Computed values

Q: What does PBE give for MgAlLuO4 in I4mm?
A: The harmonic mean of the directional hole effective masses is 1.196 m_e.

Task: estimate the PBEsol result for Mg2ZnO3 in C2/m (-1% biaxial strain in the (001) plane).
Answer: unit cell dimension a 9.831 Å, cell parameter along the b axis 2.964 Å, c-axis lattice parameter 8.507 Å, crystallographic density D_x 4.792 g cm⁻³, mean nearest-neighbor separation 2.093 Å and shortest Zn nearest-neighbour distance 2.111 Å

Task: estimate the PBE result for BaAl4Si3 in P4/mmm (on the lattice of BaMg4Si3).
Answer: mean nearest-neighbor separation 2.757 Å and average Al-site bond length (11 nearest neighbors) 3.076 Å

Task: estimate the MS2 result for WS2 in P63/mmc.
Answer: theoretical energy band gap 1.0 eV
As measured, it has a band gap of 1.49 eV (scanning tunnelling spectroscopy).

Q: What does rev-vdW-DF2 give for ZrTi3Nb2N6 in P4/mmm (remark: doubtful: it includes the strain energy of another functional's geometry)?
A: The formation enthalpy is -1.6 eV atom⁻¹.

Q: What does r2SCAN give for a two-dimensional structure of VS2 (remark: doubtful: a missing or small moment may come from starting with too little spin, or none)?
A: The N(E) within ~0.2 eV of E_F is 0.774 states/eV per atom.

Q: What does PBE give for Ba2ZrTiO6 in P4/mmm (+2.4% biaxial strain in the (001) plane)?
A: The theoretical E_g^dir is 2.259 eV.

Q: What does HSEsol give for enargite-type Cu3PSe4 (+1% biaxial strain in the (100) plane, other dimensions held)?
A: The theoretical E_g^dir is 1.009 eV.
In experiments on Cu3PSe4 (Pmn21), the optical gap is 1.4 eV (at room temperature, by diffuse reflectance, on a powder).

Q: What does PBEsol give for HgZn4S5 in R3m (+1% uniaxial strain along [1-100])?
A: The c-axis lattice parameter is 47.56 Å, the crystallographic density D_x is 5.054 g cm⁻³, the mean nearest-neighbor separation is 2.337 Å, the shortest Zn nearest-neighbour distance is 2.305 Å, the maximum first-shell bond length around zinc is 2.352 Å and the mean ε_trans is -0.308 %.

Task: estimate the PBEsol result for hcp Pd in P63/mmc (+2% biaxial strain in the (10-10) plane) (remark: without LO-TO splitting).
Answer: ω_max(Γ) 206 1/cm

Task: estimate the r2SCAN result for a two-dimensional structure of Ta3MoSe8.
Answer: work function φ 4.9 eV

Task: estimate the PBEsol result for Hg4TeSe3 in P-43m (+2% biaxial strain in the (001) plane).
Answer: energy difference ΔE with respect to the unstrained lattice 2.444 meV per atom and ⟨σ_∥⟩ (tension positive) 0.698 GPa

Task: estimate the SevenNet-0 (machine-learned potential) result for InGa2AlO6 in Cm.
Answer: average volume per atom 12 A^3/atom

Task: estimate the PBEsol result for chalcopyrite CuGaSe2 in I-42d.
Answer: unit cell dimension a 5.590 Å, c-axis lattice parameter 11.12 Å, crystallographic density D_x 5.568 g cm⁻³, mean nearest-neighbor separation 2.402 Å, shortest Ga nearest-neighbour distance 2.445 Å and maximum first-shell bond length around gallium 2.445 Å
Measurements on it find a = 5.618 Å and a density of 5.56 g/cm³ (chalcopyrite).

Task: estimate the GFN1-xTB (tight binding) result for Ga2AsP in Cm (+1% uniaxial strain along [001]).
Answer: energy difference ΔE with respect to the unstrained lattice 0.875 meV per atom and uniaxial stress (tension positive) 1.203 GPa

Q: What does LDA (VWN) give for MgMn2S4 in Fd-3m?
A: The magnetic moment is 0.6 μ_B/atom.

Task: estimate the LDA result for MnBr2 in C2/m.
Answer: maximum atom-resolved spin moment 4.691 μ_B
As measured, MnBr2 (trigonal, P-3m1) has an ordered moment of 5 μB (for Mn, 1.35 K).

Q: What does PBE give for WC-type MoN in P-6m2?
A: The crystallographic density D_x is 8.970 g cm⁻³, the mean nearest-neighbor separation is 2.186 Å, the unit cell dimension a is 2.872 Å, the c-axis lattice parameter is 2.850 Å and the average Mo-site bond length (6 nearest neighbors) is 2.186 Å.
Experimentally, it has a = 2.87, c = 2.81 Å (Bh). Experimentally, MoN (hexagonal) has a density of 9.2 g/cm³ (298 K).

Task: estimate the PET-OMat-S (machine-learned potential) result for V2Nb4C3 in P-3m1 (remark: without LO-TO splitting).
Answer: ω_max(Γ) 634 1/cm

Task: estimate the r2SCAN result for BaMnF6 in Cmme.
Answer: magnetic moment 0.4 μ_B/atom

Task: estimate the r2SCAN result for La2Co3 in Cmce.
Answer: theoretical energy band gap 0.0 eV

Q: What does vdW-DF-C09 give for ZnGeO2 in P4/nmm?
A: The N(E) within ~0.2 eV of E_F is 0.150 states/eV per atom.

Task: estimate the r2SCAN result for In2GaAlSb4 in Pmm2 (+3% uniaxial strain along [010], other dimensions held).
Answer: energy difference ΔE with respect to the unstrained lattice 7.640 meV per atom and uniaxial stress (tension positive) 2.481 GPa

Task: estimate the PBE result for δ-TiH2 (-1.5% biaxial strain in the (110) plane).
Answer: N(E) within ~0.2 eV of E_F 0.500 states/eV per atom, average Fermi velocity 1.967 10⁵ m/s, energy difference ΔE with respect to the unstrained lattice -0.612 meV per atom and ⟨σ_∥⟩ (tension positive) -0.533 GPa